First-principles data

* CsGeO6Cl (P312, no. 149), ε_[11-20] = +0.8%, uniaxial: DFT (PBEsol) (remark: doubtful) orientationally averaged effective hole mass (harmonic average) 5.366 m0
* Cs2AgAuS2 (P-6m2, no. 187): vdW-DF3-opt1 bulk modulus K 40 GPa
* Ag2CdGeTe4 (I-42m, no. 121), under uniaxial strain of -4.5% in the [100] direction, other dimensions fixed: r2SCAN meta-GGA ⟨dNN⟩ 2.656 Å, distance from tellurium to the closest atom in its first coordination shell 2.597 Å, longest center-to-vertex distance in the Te coordination polyhedron 2.827 Å
* Ba3GaAlSn2 (Imm2, no. 44): HSE06 hybrid DFT θD from the mean sound velocity 213.7 K
* Li6TaBiO8 (Fmm2, no. 42), ε_[010] = -1%, uniaxial: DFT (PBEsol) (remark: doubtful) orientationally averaged effective hole mass (harmonic average) 2.501 m0
* TiMoMn4 (F-43m), +1.6% biaxial strain in the (001) plane: v2-sregTM computed energy gap 0.0 eV
* MnPtO4 (C2/m): BEEF-vdW volume per atom 12 Å³ per atom
* LiAlO2 (R3m, no. 160): RPA@r2SCAN (remark: doubtful: it includes the strain energy of another functional's geometry) ΔHf -2.8 eV per atom; vs measured: LiAlO2 (P41212): formation enthalpy = -1190 kJ/mol (298 K, Kubaschewski's thermochemical tables)